In the lab, HgTe (F-43m) shows a volume of 33.85 Å³/atom (diffraction).
Task: estimate the rev-vdW-DF2 result for HgTe (mercuric telluride) [No. 62].
Answer: volume 32.0 Å³ per atom

Q: What does r2SCAN+rVV10 give for NaZnBi6 [No. 11]?
A: The crystal density is 9.01 g/cc, the energy relative to competing phases is 37 meV atom⁻¹, the E_coh is 2.33 eV per atom and the density of states at the Fermi level is 0.18 per eV per atom.

Q: What does r2SCAN+rVV10 give for SnAs2O5 [No. 15]?
A: The volume is 12.9 Å³ per atom.

Q: What does r2SCAN+rVV10 give for CuAu2GeP2 [No. 2]?
A: The crystal density is 9.29 g/cc, the energy relative to competing phases is 65 meV atom⁻¹, the E_coh is 3.89 eV per atom and the density of states at the Fermi level is 0.22 per eV per atom.